DFT results

## Ir5 Nb1 V2 (Amm2)
r2SCAN meta-GGA results
K0: 312 GPa

## Ca2CuNiSi4 (Imm2)
PET-OMat-S (machine-learned potential) results
K0: 77 GPa

## La2 Rh1 Se1 (R3̄m)
DFT (PBEsol) results
K0: 73 GPa

## Al1 Rh8 (I4/mmm)
PET-OMAD-S (machine-learned potential) results
K0: 253 GPa

## Ga2 Ti1 Zr2 (P4/mbm)
DFT (PBEsol) results
K0: 123 GPa

## Bi1 In3 Se6 (P2₁/m)
DFT (PBEsol) results
K0: 25 GPa

## Ca2 Mg3 Pd1 (R3̄m)
PET-OMat-S (machine-learned potential) results
K0: 41 GPa

## Cd1 Mg1 S2 Se1 Zn1 (C2)
PET-OMat-S (machine-learned potential) results
K0: 54 GPa

## Au3 In2 Ni4 (C2/m)
MACE-MPA-0 (machine-learned potential) results
K0: 136 GPa

## Lu1 Na1 Po2 (R3̄m)
DFT (PBEsol) results
K0: 30 GPa

## Co1 Fe8 Mn4 Ni1 (C2)
SevenNet-0 (machine-learned potential) results
K0: 160 GPa

## Au1 Mg2 Rh1 (P4/mmm)
DFT (PBEsol) results
K0: 111 GPa

## Ga2AlAs3 (Cc)
DFT (PBEsol) results
K0: 70 GPa

## As1 Au1 Sn1 (C2)
MACE-MPA-0 (machine-learned potential) results
K0: 38 GPa

## TlIn7Te4 (Cm)
PET-OMAD-S (machine-learned potential) results
K0: 29 GPa

## F6 In1 Ti1 Tl1 (Cm)
DFT (PBEsol) results
K0: 22 GPa

## Cd6 O8 Sn1 (Fm3̄m)
DFT (PBEsol) results
K0: 127 GPa

## CaY2O4 (Fd-3m)
SevenNet-0 (machine-learned potential) results
K0: 109 GPa

## In2 N3 Sc1 (Immm)
r2SCAN meta-GGA results
K0: 194 GPa

## Cd4MnS4Se (I-4)
MACE-MPA-0 (machine-learned potential) results
K0: 50 GPa

## F6 In1 Mo1 Zn1 (P312)
DFT (PBEsol) results
K0: 36 GPa

## Co1 Fe5 Hf6 (Immm)
MACE-MPA-0 (machine-learned potential) results
K0: 146 GPa

## Sc6IrO12 (R-3)
MACE-MPA-0+D3(BJ) (machine-learned potential) results
K0: 161 GPa

## C1 Pb1 Ti2 (C2/m)
PET-MAD-S 1.6 (machine-learned potential) results
K0: 121 GPa

## Ru1 V4 W1 (Cmmm)
DFT (PBEsol) results
K0: 248 GPa

## H2 I4 K1 Rb1 (I422)
DFT (PBEsol) results
K0: 10 GPa

## cubic barium tin oxide (Pm3̄m)
rigid-ion Morse (force field) results
K0: 154 GPa
experimental value: bulk modulus 145.8 GPa (polycrystal, 95% dense, ultrasonic pulse-echo)

## Ag1 Au1 Mg2 O4 (Cmmm)
DFT (PBEsol) results
K0: 141 GPa

## Bi3 S6 Sc1 (P2₁/m)
PET-OMAD-S+D3(BJ) (machine-learned potential) results
K0: 59 GPa

## Bi1 Nb5 (Cmmm)
PET-MAD-S 1.6 (machine-learned potential) results
K0: 142 GPa

## Mo6 Nb3 W1 (P2₁/m)
DFT (PBEsol) results
K0: 255 GPa

## Br4 H4 O1 S3 Zr4 (R3m)
SevenNet-l3i5+D3(BJ) (machine-learned potential) results
K0: 48 GPa